Calculations on Li$_2$NiZnSb$_2$ [F-43m] with DFT (r2SCAN) yield a net magnetic moment μ of 0.00 μB per atom.
Calculations on TiVInC [P6$_3$mc] with DFT (r2SCAN) yield a formation enthalpy of -0.61 eV atom⁻¹.
Calculations on Na$_2$HgIn [F-43m] with r²SCAN+rVV10 yield a net magnetic moment μ of 0.00 μB per atom.
Calculations on Al2N3H3 [Cmc21] with DFT (r2SCAN) yield a net magnetic moment μ of 0.00 μB per atom.
With DFT (r2SCAN), we obtain for Ta$_{16}$Os$_{16}$Ir$_{16}$Zn$_{15}$Al [I-43m] an average volume per atom of 14.8 Å3/atom.
Calculations on Rh$_2$Th$_2$O$_7$ [Fd-3m] (ion: Cu, by: interstitial, directions: 1) with a search for hops corrected in HSE06 (with a learned potential, which alone relaxed some or all structures) yield a HSE06-calculated migration energy E$_m$ of Cu_i along the easiest route of 1.35 eV.
With DFT (r2SCAN), we obtain for a neutral Mg vacancy in Mg5PdCd4Si10P20 [I-4] a total magnetic moment change ΔM upon vacancy formation of 0.00 μ_B.
Calculations on ZrNbN$_2$ [P4/nmm] with DFT (r2SCAN) yield a crystal density of 7.71 g/cm³, an energy above the lowest-energy combination of other phases of 126 meV/atom, a cohesive energy (E$_{coh}$) of 6.94 eV atom⁻¹ and an electronic density of states at the Fermi level N(E$_F$) of 0.37 per eV per atom.
Calculations on KBa$_2$O(PO$_4$) [I4/mcm] with an estimate of Ce³⁺'s light (r²SCAN+U ΔSCF and a learned potential's force constants, scaled to measurement) yield an est. Ce(III) 5d-to-4f transition energy in emission of 2.06 eV.
With DFT (r2SCAN), we obtain for Be2GeSiN4 [Pmc21] an average volume per atom of 8.8 Å3/atom.
With DFT (r2SCAN), we obtain for BaSiSeS$_2$ [Pnma] an average volume per atom of 25.6 Å3/atom.
With r²SCAN+rVV10, we obtain for KNaIr$_4$Zn$_2$Ge$_4$ [P4mm] a formation enthalpy of -0.30 eV atom⁻¹.